First-principles data

formula  space group  system  theory  remark  highest zone-center phonon frequency [cm⁻¹]  measured
tetragonal BTO  P4mm  (100) in-plane biaxial strain of +0.75%  PBEsol  without LO-TO splitting  522  unstrained BaTiO3 (P4mm): highest zone-centre phonon = 519 cm⁻¹ (polycrystal, Raman)